Crystal & Symmetry & System & Method & Remark & Result & lab value \\
\hline
LaAuO2 & P63/mmc & - & r2SCAN meta-GGA & - & formation energy -2.37 eV/atom & - \\
Na2LaScSeS3 & Pm & (010)-plane biaxial strain: +1% & PET-OMat-S (machine-learned potential) & - & volume 24.3 Å³/atom & - \\
Zn2SnGeN4 & I-4 & - & PBEsol+D3(BJ) & - & hole mass (harmonic mean over directions) 0.282 m_e & - \\
YZrIn & P63/mmc & - & PET-OMat-S (machine-learned potential) & - & lowest optical phonon at the zone centre (negative if imaginary) -80.88 cm⁻¹ & - \\
C & Fd-3m & -2.4% biaxial strain in the (110) plane & DFT (PBEsol) & - & volume 5.4 Å³/atom & unstrained C (Fd-3m): volume 5.67 Å³/atom (293 K, diffraction) \\
In2S2Te & Cc & - & r2SCAN meta-GGA & - & mean electronic relative permittivity 6.090; long-wavelength refractive index (mean over directions) 2.468 & - \\
Na2InGaS4 & I-4 & - & WC & - & formation energy -0.97 eV/atom & - \\
In4GaN5 & C2/m & on the lattice of Sc4GaN5 & DFT-LDA & - & calculated smallest direct gap 0.730 eV & Ga0.2In0.8N (alloy, P63mc): band gap 0.98 eV (film, 10 K, photoluminescence) \\
Ag2Au2Br3Cl5 & P1 & - & rVV10 & - & volume 25.8 Å³/atom & - \\
Sc4S4TeSe & C2/m & - & DFT-LDA & - & calculated smallest direct gap 1.277 eV & - \\
CsRbH2Se2 & Pm & - & DFT (PBEsol) & - & calculated smallest direct gap 2.525 eV & - \\
TaRhAu2 & P4/mmm & - & WC & - & density of states within about 0.2 eV of the Fermi level 1.213 states/eV per atom; mean Fermi velocity 2.539 10⁵ m/s & - \\
Ti4TaCo3 & P4/mmm & - & r2SCAN meta-GGA & - & density of states within about 0.2 eV of the Fermi level 0.984 states/eV per atom & - \\
Re2CoSn3 & Cmmm & - & HSE06 hybrid DFT & doubtful: the cells may be in different spin or electronic states, so their differences needn't come from the stated change & lowest optical phonon at the zone centre (negative if imaginary) -155.7 cm⁻¹ & - \\
In & Cmcm & - & r2SCAN meta-GGA & - & density 7.177 g/cm³; mean distance to the nearest neighbour 3.268 Å; lattice constant a 3.478 Å; lattice constant b 5.534 Å; lattice constant c 5.520 Å; shortest distance from In to another atom 3.268 Å & In (face-centred tetragonal, I4/mmm): density 7.31 g/cm³ (293 K) \\
FePt2Ni & Cmmm & - & optPBE-vdW & - & density of states within about 0.4 eV of the Fermi level 1.025 states/eV per atom; spin polarisation near the Fermi level -54.35 %; largest spin moment on one atom 3.141 μB & - \\